Simulation summary

We ran r2SCAN on Ge3MgO6 (space group R-3, no. 148) and found that its calculated electronic band gap is 3.97 eV.
We ran an optimally tuned hybrid with spin-orbit coupling on LaLuSe3 (space group Cmcm, no. 63) and found that its calculated electronic band gap is 1.39 eV.
When Gd2S3-type O3Y2 (space group Pnma, no. 62) is calculated with HSE06, the calculated electronic band gap is 4.28 eV. When O3Y2 (Ia-3) is measured, the band gap is 5.6 eV (approximate).
We ran r2SCAN+rVV10 on CuGaTe2 (space group Pna21, no. 33) and found that its calculated electronic band gap is 0.87 eV. As measured, CuGaTe2 (I-42d) has a band gap of 1.24 eV (at about 300 K).
When F6Tl3Y (space group P21/c, no. 14) is calculated with HSE06, the calculated electronic band gap is 5.06 eV.
When NaC2N3 (space group C2) is calculated with HSE06, the calculated electronic band gap is 3.54 eV.
When Ag2Ir4Li3Tc3 (space group P-6m2, no. 187) is calculated with r2SCAN, the calculated electronic band gap is 0.00 eV.
We ran HSE06 on HLuO (space group P4/nmm, no. 129) and found that its calculated electronic band gap is 2.39 eV.
We ran r2SCAN on HfNi2Si2 (space group I4/mmm, no. 139) and found that its calculated electronic band gap is 0.00 eV.
We ran HSE06 on K2LiO4V (space group I-4, no. 82) and found that its calculated electronic band gap is 5.57 eV.
When AlH6O6Sc (space group R3, no. 146) is calculated with r2SCAN+rVV10, the calculated electronic band gap is 5.84 eV.
We ran DD-r2SCANH with spin-orbit coupling on GaO6Sr2Ta (space group I4/m, no. 87) and found that its calculated electronic band gap is 6.60 eV.
When CaPbF6 (space group Fm-3m) is calculated with HSE06, the calculated electronic band gap is 5.99 eV.
When AgScSe2 (space group P-3m1, no. 164) is calculated with HSE06, the calculated electronic band gap is 1.57 eV.
We ran HSE06 with spin-orbit coupling on Br4I2LiNb (space group C2, no. 5) and found that its calculated electronic band gap is 1.48 eV.
We ran HSE06 on AlF6K2Rb (space group Fm-3m, no. 225) and found that its calculated electronic band gap is 8.26 eV.
We ran PBE on BNbV (space group Fmmm, no. 69) and found that its calculated electronic band gap is 0.00 eV.
When Cs2TlAcI6 (space group Fm-3m) is calculated with HSEsol, the calculated electronic band gap is 3.76 eV.
When O3Tl2 (space group Pnma, no. 62) is calculated with HSE06, the calculated electronic band gap is 0.35 eV. When O3Tl2 (Ia-3) is measured, the band gap is 1.4 eV.
When In2P2Sr (space group P63/mmc, no. 194) is calculated with HSE06, the calculated electronic band gap is 0.94 eV.
We ran r2SCAN on LaO6TaTh (space group Cmc21, no. 36) and found that its calculated electronic band gap is 3.85 eV.
We ran HSE06 on N2Zn3 (space group Pn-3m, no. 224) and found that its calculated electronic band gap is 0.13 eV. When N2Zn3 (anti-bixbyite, Ia-3) is measured, the optical gap is 1.49 eV (direct; sputtered polycrystalline film with about 5 at.% oxygen, Tauc plot).
When Bi2GdLi2Na (space group P-3m1, no. 164) is calculated with r2SCAN, the calculated electronic band gap is 0.29 eV.
When O3VZn (space group Cmcm, no. 63) is calculated with r2SCAN+U, the calculated electronic band gap is 2.28 eV.
When BaMg5Sb4 (space group I-4m2, no. 119) is calculated with DD-r2SCANH with spin-orbit coupling, the calculated electronic band gap is 1.26 eV.
When Be4NaP3 (space group P-3m1, no. 164) is calculated with r2SCAN, the calculated electronic band gap is 0.79 eV.
When BrITh (space group P63/mmc, no. 194) is calculated with HSE06, the calculated electronic band gap is 0.00 eV.
We ran HSE06 on Cd3In2S6 (space group P3m1) and found that its calculated electronic band gap is 1.52 eV.
When Bi2O3 (space group Pnma, no. 62) is calculated with HSE06, the calculated electronic band gap is 3.74 eV. Experiment gives Bi2O3 (cubic) a band gap of 2.9 eV (300 K, approximate).
We ran GW (G0W0 from r2SCAN) on tetragonal LaOF (space group P4/nmm) (start: r²SCAN) and found that its calculated electronic band gap is 7.50 eV.
When Co5NiPt2 (space group Amm2, no. 38) is calculated with r2SCAN, the calculated electronic band gap is 0.00 eV.
When AuF5Mn (space group Cm, no. 8) is calculated with r2SCAN+U, the calculated electronic band gap is 0.87 eV.